First-principles data

PBEsol gives NiRu (R-3m) (cell parameters taken from NiFe) a density of states within about 0.2 eV of the Fermi energy of 1.150 states/eV per atom, an average electron speed at the Fermi level of 4.041 10⁵ m/s and a max. atomic spin moment ms of 0.000 μB.

PBE gives In5S5Cl (P21/m) (+0.75% biaxial strain in the (001) plane) a volume per atom of 25 A^3/atom. In the lab, unstrained In5S5Cl (P21/m) shows a volume of 23.65 Å³/atom (diffraction).

PET-OMat-S (machine-learned potential) predicts that TiTaNb₂N₄ (P4/mmm) has a lowest ω_opt(Γ) (< 0 if imaginary) of -194.2 cm-1.

PBEsol predicts that Mn₃ZnF₈ (P-42m) has a harmonic average of the effective mass of holes over crystal directions of 3.475 m₀ and a max. atomic spin moment ms of 4.466 μB.

r2SCAN gives siderite (iron(II) carbonate) ([1-100] axis strained uniaxially by -3%) a theoretical energy gap of 0.0 eV.

PBEsol predicts that D022 tantalum trialuminide ([110] axis strained uniaxially by -2%) has an a-axis length of 3.794 Å, a unit-cell parameter c of 8.533 Å, a volumetric mass density of 7.081 g cm⁻³, an average distance from each atom to its closest neighbor of 2.653 Å, a min. Al–1NN distance of 2.653 Å and a maximum distance from Al to its first-shell neighbors of 2.855 Å. Experiment gives unstrained TaAl3 (I4/mmm) a density of 7.02 g/cm³ (given as specific gravity). Experiment gives unstrained TaAl3 (TiAl3 type (DO22), I4/mmm) a = 3.85 Å.

LDA gives NaAgCl2 (P-3m1) (-0.75% biaxial strain in the (0001) plane) a theoretical Eg^dir of 1.313 eV.

PBEsol predicts that SrNb₂O₆ (strontium metaniobate) (P4/mmm) (ε_biax = +2.25% in the (001) plane) has a lattice strain Δd/d0 of the (001) planes of -1.085 %.

r2SCAN predicts that Nb₂TaCN₂ (I4mm) has a density of states within about 0.2 eV of the Fermi energy of 0.400 states/eV per atom.

MS2 gives MnVAs2Br2 (Pm) a theoretical energy gap of 0.0 eV.

PBEsol predicts that HfZr₂TiN₄ (Cccm) has a volume per atom of 11 A^3/atom.

WC gives WMo₃S₈ (P-6m2) a harmonic average of the effective mass of holes over crystal directions of 0.720 m₀.